Computed values

Ti2CrGa (space group P4/mmm) / r2SCAN / mean atomic volume: 15 Å3/atom
Fe3O2F4 (space group Pm) / r2SCAN+U / mean atomic volume: 11 Å3/atom
Cu2SnSiTe4 (space group Fmm2) / r2SCAN+rVV10 / mean atomic volume: 28 Å3/atom
Sr2ZnWO6 (space group I4/m) / r2SCAN / mean atomic volume: 12 Å3/atom [experiment: Sr2ZnWO6 (Fm-3m): volume 12.59 Å³/atom (diffraction)]